Simulation summary

When Al1 H6 K2 Li1 (Fm-3m) (P = 3 GPa) is calculated with DFT-PBEsol (remark: without LO-TO splitting), the highest-frequency Γ mode without LO–TO splitting is 1550 cm⁻¹.
When At1 Ba2 K1 O6 (R-3) is calculated with DFT-r2SCAN (remark: without LO-TO splitting), the highest-frequency Γ mode without LO–TO splitting is 658 cm⁻¹.
We ran MACE-MPA-0 (machine-learned potential) on CoPdAg2In (P3m1) (remark: without LO-TO splitting) and found that its highest-frequency Γ mode without LO–TO splitting is 191 cm⁻¹.
We ran MACE-MPA-0 (machine-learned potential) on 8H-zinc(II) sulfide (P63mc) ((10-10) plane strained biaxially by -3.6%, remaining dimensions unchanged) (remark: without LO-TO splitting) and found that its highest-frequency Γ mode without LO–TO splitting is 360 cm⁻¹. Experimentally, unstrained ZnS (F-43m) has a highest zone-centre phonon of 278 cm⁻¹ (at 16 K, by Raman scattering).
When ordered BaSn0.5Ge0.5O3 (P21) is calculated with DFT-r2SCAN (remark: without LO-TO splitting), the highest-frequency Γ mode without LO–TO splitting is 795 cm⁻¹.
When ordered In0.25Al0.75P0.75Sb0.25 (Amm2) (in the unit cell of GaAl3P3Sb) is calculated with DFT-r2SCAN (remark: without LO-TO splitting), the highest-frequency Γ mode without LO–TO splitting is 427 cm⁻¹.
When Ag1 Ni1 Zr2 (Fm-3m) is calculated with DFT-PBEsol (remark: without LO-TO splitting), the highest-frequency Γ mode without LO–TO splitting is 183 cm⁻¹.
We ran PBEsol+D3(BJ)-ATM+SOC on BaSi2 (P4332) (+2.4% biaxial strain in the (001) plane, other dimensions held) (remark: without LO-TO splitting) and found that its highest-frequency Γ mode without LO–TO splitting is 365 cm⁻¹. As measured, BaSi2 (orthorhombic, Pnma) has a highest zone-centre phonon of 486 cm⁻¹ (film, Raman microscopy).